compound & symmetry & system & measured & method & remark & result \\
\hline
ordered Sn0.25Ge0.75S & Cm & - & - & PBEsol & - & crystal density 4.715 g/cc; mean NN distance 2.440 Å; lattice parameter a 11.41 Å; b-axis lattice constant 7.609 Å; lattice parameter c 4.002 Å; lattice parameter β (conventional cell) 109.6 ° \\
TiTa2NbC4 & Cm & +1.5% biaxial strain in the (010) plane & - & SevenNet-l3i5 (machine-learned potential) & - & E(ε) − E(0) 8.545 meV/atom; avg. in-plane stress (+ = tension) 8.103 GPa \\
ordered Ge0.375Si0.625 & Cm & ε = +3% along [100], all other strain components zero & - & PBE & - & conduction-band effective mass 0.25 m0 \\
MoSSe & P63mc & (0001)-plane biaxial strain: +2.4%, cell clamped out of plane & - & PBE+D3(BJ) & - & E(ε) − E(0) 15.31 meV/atom; avg. in-plane stress (+ = tension) 5.558 GPa \\
cubic strontium fluoride & - & +0.8% equibiaxial strain in (110) & - & PBE+D3(BJ) & - & conduction-band effective mass 0.51 m0 \\
L10 NiFe & P4/mmm & - & NiFe (alloy, Fm-3m): ordered moment = 2.6 μB (for Fe, neutron diffuse scattering) & LDA (VWN) & - & DOS near E_F (about ±0.2 eV) 0.681 states/eV per atom; mean Fermi speed 4.172 10⁵ m/s; spin polarization P close to the Fermi level -23.62 %; maximum local spin moment 2.474 μB \\
gallium(III) phosphide & P63/mmc & - & GaP (F-43m): band gap = 2.26 eV (300 K) & HSE06@PBE & - & computed energy gap 1.23 eV \\
AgScTe2 & P-4m2 & pressurized to 1 GPa & - & PET-OMat-S (machine-learned potential) & - & mean atomic volume 33.6 Å³/atom \\
InBN2 & P3m1 & - & - & PBE & - & mean atomic volume 10.9 Å³/atom \\
Ge2Pb3C3Sn2 & P3m1 & - & - & PBE & - & formation energy from the elements 0.87 eV/atom \\
Ga6PSb5 & Cm & - & - & PET-OMAD-S (machine-learned potential) & - & minimum optical phonon frequency ω_min at the Γ point (imaginary modes negative) 38.89 cm^-1 \\
TaTi3Si4 & Pmmm & - & - & r2SCAN & - & largest Ta–ligand distance in the first coordination shell 2.892 Å \\
ordered Ba0.5Sr0.5TiO3 & Fm-3m & - & - & PBEsol & - & mean atomic volume 12.2 Å³/atom \\
ZrCrN2 & P4/mmm & - & - & r2SCAN & - & magnetic moment 0.77 μB/atom \\
Ca4PSbO & I4mm & - & - & MACE-MPA-0 (machine-learned potential) & - & K_0 47 GPa \\
MnWCoNi & Fmmm & +1.5% equibiaxial strain in (001) & - & vdW-DF-cx & doubtful: it includes the strain energy of another functional's geometry & E(ε) − E(0) -6.460 meV/atom \\
MnPtTe2 & P-3m1 & - & - & LDA & - & DOS near E_F (about ±0.4 eV) 0.789 states/eV per atom; maximum local spin moment 2.851 μB \\
WMo3N4 & P-6m2 & - & - & SevenNet-0 (machine-learned potential) & without LO-TO splitting & top zone-centre optical mode 568 cm^-1 \\
As & Pm-3m & - & As (R-3m): volume = 21.33 Å³/atom (78 K, diffraction) & optB86b-vdW & - & mean atomic volume 20.3 Å³/atom \\
Ga4TeSe2S & P3m1 & - & - & MACE-MPA-0+D3(BJ) (machine-learned potential) & - & mean atomic volume 25.3 Å³/atom \\
niobium diselenide & - & nanosheet & - & PBEsol & - & DOS near E_F (about ±0.2 eV) 0.887 states/eV per atom; average two-dimensional elastic modulus E_2D 83.10 N/m \\
ordered Cd0.5Hg0.5BrI & P-4m2 & uniaxially strained by -0.5% along [110] & - & GLLB-SC & - & computed energy gap 2.23 eV \\
spinel zinc orthostannate & - & - & density = 6.393 g/cm³ (spinel, X-ray density), a = 8.7 Å (spinel, inverse spinel) & PBEsol & - & crystal density 6.474 g/cc; mean NN distance 2.012 Å; lattice parameter a 8.632 Å; mean distance d_avg of the 6 nearest atoms from the Zn site 2.097 Å \\
Y2CdZrO6 & P21/c & uniaxially strained by +3% along [100] & - & PBE & - & mean atomic volume 14.4 Å³/atom \\
K2TiCl4Br2 & Imm2 & - & - & PET-OMAD-S (machine-learned potential) & - & formation energy from the elements -1.76 eV/atom \\
ordered CdSe0.5Te0.5 & P3m1 & uniaxially strained by -2% along [1-100] & - & PBEsol & - & lattice parameter a 4.378 Å; lattice parameter c 7.286 Å; crystal density 5.836 g/cc; mean NN distance 2.667 Å; smallest first-neighbour distance of tellurium 2.757 Å; largest Te–ligand distance in the first coordination shell 2.802 Å \\
Ti2NbVSi8 & Pmm2 & - & - & revTPSS & - & DOS near E_F (about ±0.4 eV) 0.429 states/eV per atom \\
RhCo4Ni & P3m1 & at 4 GPa & - & PBEsol & - & DOS near E_F (about ±0.2 eV) 1.266 states/eV per atom; spin polarization P close to the Fermi level -42.91 %; maximum local spin moment 1.682 μB \\
alpha-quartz silicon dioxide & P3121 & (0001)-plane biaxial strain: +2%, cell clamped out of plane & - & non-SCC DFTB (tight binding) & - & minimum optical phonon frequency ω_min at the Γ point (imaginary modes negative) 96.89 cm^-1 \\
Mn5CdS & P4/mmm & on the lattice of Mn5CdSe & - & LDA & - & magnetic moment 0.00 μB/atom \\
Pb4SSe3 & P4/mmm & -4.5% uniaxial strain along [001] & - & PET-OMat-S (machine-learned potential) & - & E(ε) − E(0) 25.26 meV/atom; uniaxial tensile stress (negative in compression) -6.766 GPa \\
2H-Si0.5Ge0.5 & - & -2.4% equibiaxial strain in (0001) & Si0.5Ge0.5 (diamond-type random alloy, Fd-3m): highest zone-centre phonon = 490 cm⁻¹ (film, 300 K, Raman scattering) & Tersoff (force field) & without LO-TO splitting & top zone-centre optical mode 473 cm^-1 \\